{"compound": "GdNi2P2", "space_group": "I4/mmm", "system": "(102) surface", "method": "r2SCAN", "surface energy [J/m2]": 1.25}
{"compound": "gamma-titanium monohydride", "space_group": "P4_2/mmc", "method": "r2SCAN", "bulk modulus B0 [GPa]": 137}
{"compound": "zirconium sulfocarbide MAX phase", "space_group": "P6_3/mmc", "method": "the RPA on formation and cohesion (on r2SCAN's orbitals)", "RPA cohesive energy [eV/atom]": 6.98}
{"compound": "InPtNd", "space_group": "P-62m", "method": "r2SCAN", "formation energy [eV/atom]": -1.09}
{"compound": "ScNi3Si2", "space_group": "P6/mmm", "method": "r2SCAN", "mean atomic volume [Å³ per atom]": 12.9}
{"compound": "AlFe8Sc3", "space_group": "P3m1", "method": "r2SCAN", "calculated Eg [eV]": 0.00}
{"compound": "gray elemental selenium", "lab value": "density 4.8 g/cm³ (hexagonal-rhombohedral, gray), cohesive energy 56.7 kcal/mol", "method": "r2SCAN+rVV10", "D_calc [g/cc]": 4.86, "E_hull (compound itself excluded from the hull) [meV/atom]": 0, "cohesive energy [eV/atom]": 2.69}
{"compound": "SmYS2", "space_group": "R-3m", "method": "r2SCAN", "mean atomic volume [Å³ per atom]": 21.9}
{"compound": "Ba2CuOsO6", "space_group": "I4/m", "method": "r2SCAN", "formation energy [eV/atom]": -1.95}
{"compound": "TaGe", "space_group": "P2_13", "method": "r2SCAN", "rigidity modulus [GPa]": 99, "Young's modulus [GPa]": 252}
{"compound": "BeHgSe2", "space_group": "I-42d", "method": "r2SCAN", "formation energy [eV/atom]": -0.57}
{"compound": "TaZr2Te6", "space_group": "P-31m", "system": "NSP calculation", "method": "r2SCAN", "D_calc [g/cc]": 6.75, "cohesive energy [eV/atom]": 4.47, "N(EF) [per eV per atom]": 0.454}
{"compound": "MnHf", "space_group": "Fd-3m", "method": "r2SCAN", "D_calc [g/cc]": 11.06, "E_hull (compound itself excluded from the hull) [meV/atom]": 12, "cohesive energy [eV/atom]": 4.96, "N(EF) [per eV per atom]": 0.71}
{"compound": "RbCu2S3", "space_group": "C2/m", "method": "r2SCAN", "mean atomic volume [Å³ per atom]": 25.5}
{"compound": "Zr2HfN4", "space_group": "Cmcm", "method": "r2SCAN", "bulk modulus B0 [GPa]": 238}
{"compound": "1T-zirconium disulphide", "space_group": "P-3m1", "lab value": "bulk modulus 32.7 GPa (powder, synchrotron XRD without pressure medium)", "method": "r2SCAN", "bulk modulus B0 [GPa]": 27}
{"compound": "Sr2CoO4", "space_group": "I4/mmm", "method": "r2SCAN", "formation energy [eV/atom]": -2.29}
{"compound": "LaAg3Ni4O12", "space_group": "Im-3", "system": "(301) surface", "method": "r2SCAN", "surface energy [J/m2]": 1.62}
{"compound": "Ti3SiN", "space_group": "Cmcm", "method": "the RPA on formation and cohesion (on r2SCAN's orbitals)", "RPA cohesive energy [eV/atom]": 5.78}
{"compound": "NaMgF3 (sodium magnesium trifluoride)", "space_group": "Pnma", "lab value": "formation enthalpy -3.527 eV/atom (powder, 298 K, precipitation calorimetry)", "method": "r2SCAN", "formation energy [eV/atom]": -3.51}
{"compound": "Fe4CoZnO8", "space_group": "R3m", "lab value": "Co0.5Zn0.5Fe2O4 (alloy, Fd-3m): Young's modulus 164 GPa (polycrystal, sintered, measured density 5.19 g/cm3)", "method": "r2SCAN+U", "rigidity modulus [GPa]": 73, "Young's modulus [GPa]": 193}
{"compound": "Sc2Ni12P7", "space_group": "P-6", "system": "compare: mixture", "method": "RPBE against the same mixture", "E_RPBE(compound) − E_RPBE(competing-phase mixture) [meV/atom]": -27}
{"compound": "Zr4MoZn3", "space_group": "P4/mmm", "method": "r2SCAN", "D_calc [g/cc]": 7.35, "E_hull (compound itself excluded from the hull) [meV/atom]": 11, "cohesive energy [eV/atom]": 4.35, "N(EF) [per eV per atom]": 0.60}
{"compound": "Al3Mn", "space_group": "P-1", "lab value": "Al3Mn (phase not stated): band gap 0 eV (metallic, no gap)", "method": "r2SCAN", "calculated Eg [eV]": 0.00}